Calculated properties

Q: What does PET-MAD-S 1.6 (machine-learned potential) give for Zr4NbCN4 (#160) ((0001) plane strained biaxially by +1.2%)?
A: The mean atomic volume is 12.2 Å3/atom.

Task: estimate the vdW-DF3-opt1 result for CBrN (#59).
Answer: mean atomic volume 20.7 Å3/atom

Task: estimate the r2SCAN+D3(BJ) result for CO2 (#136) (under an applied pressure of 6 GPa).
Answer: mean atomic volume 10.7 Å3/atom
Measurements on CO2 (Pa-3) at ambient pressure find a volume of 14.82 Å³/atom (150 K, diffraction).

Task: estimate the rVV10 result for C6Cl2N2S4 (P21/c) (at 2 GPa).
Answer: mean atomic volume 15.1 Å3/atom
Experiment gives C6Cl2N2S4 (P21/c) at ambient pressure a volume of 16.90 Å³/atom (293 K, diffraction).